formula	space group	case	experiment	method	remark	result
Li₃SiTe₃	C2/m, No. 12	-	-	r²SCAN+rVV10	-	net magnetization 0.00 μB/atom
AsSeSi₂Zr₂	P4/nmm, No. 129	-	-	r2SCAN	-	density 5.91 g/cm³; energy relative to the most stable decomposition products 26 meV/atom; E_coh 5.37 eV atom⁻¹; N(E_F) 0.22 per eV per atom
Li₂Mg₃P₄Sn	I-42m, No. 121	-	-	r2SCAN	-	density 2.60 g/cm³; energy relative to the most stable decomposition products 24 meV/atom; E_coh 3.19 eV atom⁻¹
Cl₂InLi₃Se₂	P-4m2, No. 115	-	-	r²SCAN+rVV10	-	volume per atom 22.9 Å³/atom
Cs₂MgTe₂	P4₂/mnm, No. 136	-	-	HSE06	-	calculated bandgap energy 1.90 eV
AsGa₃Ge₂Mo₃	Fdd2, No. 43	-	-	r²SCAN+rVV10	-	formation energy -0.16 eV atom⁻¹
(100) PdY surface	P2₁3, No. 198	-	-	r2SCAN	-	specific surface energy 0.82 J m-2
(102) ordered SbTe₀.₅Se₁.₅ surface	P2₁/m, No. 11	-	-	r²SCAN+rVV10	-	specific surface energy 0.27 J m-2
Li2CaBr4	I4/mmm	-	-	r²SCAN+rVV10	-	calculated bandgap energy 5.29 eV
Ir₂OTaTi₃	Fd-3m, No. 227	-	-	r2SCAN	-	bulk elastic modulus 235 GPa
BiNaO₄Ti	Pca2₁, No. 29	-	-	r²SCAN+rVV10	or more	electron effective mass in the heaviest direction 50 mₑ; largest principal effective mass of holes 50 mₑ
BaLaPd₂	Amm2, No. 38	-	-	r2SCAN	-	density 7.14 g/cm³; energy relative to the most stable decomposition products 61 meV/atom; E_coh 4.20 eV atom⁻¹; N(E_F) 0.65 per eV per atom
RbSc9Zr4O2	P-6m2	-	-	r²SCAN, for its lowest face	-	workfunction ϕ 2.71 eV
rutile germanium(IV) oxide	-	-	band gap = 4.6 eV (rutile, single crystal, spectroscopic ellipsometry)	HSE06	-	calculated lowest direct bandgap 3.66 eV
HgI₃₂In₈Sr₃	C2/m, No. 12	-	-	HSE06	-	calculated bandgap energy 2.44 eV
Bi₂MgO₄	P2₁/c, No. 14	-	-	r²SCAN+rVV10	-	net magnetization 0.00 μB/atom
Li2PbTeO6	Pnn2	(012) surface	-	r²SCAN+rVV10	may be polar	specific surface energy 1.27 J m-2
(10-12) Bi₂O₆Sr surface	P-31m, No. 162	-	-	r2SCAN	-	specific surface energy 1.03 J m-2
Al₂Ge₃O₉	P2/m, No. 10	-	-	HSE06	-	calculated lowest direct bandgap 4.49 eV; bandgap calculated with spin–orbit coupling (SOC) 4.49 eV; density 5.19 g/cm³; energy relative to the most stable decomposition products 16 meV/atom
ordered Ge₀.₅Si₀.₅Se₂	I-4, No. 82	-	-	r²SCAN+rVV10	-	volume per atom 26.3 Å³/atom
(10-1) Os₂P₂Th surface	C2/c, No. 15	-	-	r2SCAN	-	specific surface energy 1.23 J m-2
AlNbO₆Ti	I4, No. 79	-	-	r2SCAN	-	density 3.81 g/cm³; energy relative to the most stable decomposition products 111 meV/atom; E_coh 6.59 eV atom⁻¹
beryllium aluminium oxide	Fd-3m, No. 227	N_O center	-	r²SCAN, against HSE06's band edges	-	donor ionization energy ΔE_D from the conduction band edge 6.79 eV; acceptor level above the VBM 2.93 eV; depth of the deepest energy level introduced by nitrogen 2.93 eV
ordered RhGa₀.₅Al₀.₅	Fm-3m, No. 225	-	-	r2SCAN	-	net magnetization 0.00 μB/atom